DFT-r2SCAN run on Br₂CsI₄In₂Y (P1, No. 1) finished: E_f = -1.46 eV/atom
DFT-r2SCAN run on TiPd7 (Fm-3m), +3% biaxial strain in the (001) plane finished: electronic DOS in a window of about ±0.2 eV centered on the Fermi energy = 0.948 states/eV per atom, strain energy Es = 11.68 meV per atom, average in-plane stress (tensile positive) = 4.284 GPa
DFT-r2SCAN run on Au₅Sn (R32, No. 155) finished: unit cell dimension a = 5.130 Å, lattice parameter c = 14.52 Å, D_calc = 16.61 g/cm³, average nearest-neighbour interatomic distance = 2.930 Å, shortest Sn–neighbor distance in the first coordination shell = 2.962 Å, maximum first-shell bond length around tin = 2.971 Å; vs measured: a = 5.092, c = 14.333 Å (diffraction), density = 17.08 g/cm³ (ζ', hcp)
DFT-r2SCAN run on HfO₆SbSc (P312, No. 149) (remark: doubtful) finished: hole effective mass (harmonic mean over directions) = 1.434 m_0